Calculated properties

Q: What does DFT-HSE06 give for BaSr6O2(O2)5 (space group C2/m)?
A: The calculated lowest direct bandgap is 4.83 eV.

Task: estimate the DFT-HSE06 result for LuCu3S3 (space group R-3).
Answer: calculated lowest direct bandgap 2.51 eV
Measurements on LuCu3S3 (trigonal, P-3) find a band gap of 1.5 eV (thermal gap from conductivity).

Task: estimate the DFT-r2SCAN result for CsAlF4 (cesium tetrafluoroaluminate) (space group P-62m).
Answer: calculated lowest direct bandgap 8.12 eV

Q: What does DFT-HSE06 give for SrCl2 (strontium chloride) (space group P-421m)?
A: The calculated lowest direct bandgap is 6.63 eV.
Experimentally, SrCl2 (Fm-3m) has a band gap of 7.5 eV (Cl K and L2).

Q: What does DFT-HSE06 give for CaSiSe3 (space group C2/c)?
A: The calculated lowest direct bandgap is 2.55 eV.

Task: estimate the DFT-HSE06 result for ThNH (space group P42/mmc).
Answer: calculated lowest direct bandgap 2.37 eV

Task: estimate the DFT-HSE06 result for Mg2FeH6 (magnesium iron hydride) (space group Fm-3m).
Answer: calculated lowest direct bandgap 4.25 eV

Q: What does DFT-HSE06 give for HgInGaS4 (space group I-4)?
A: The calculated lowest direct bandgap is 2.39 eV.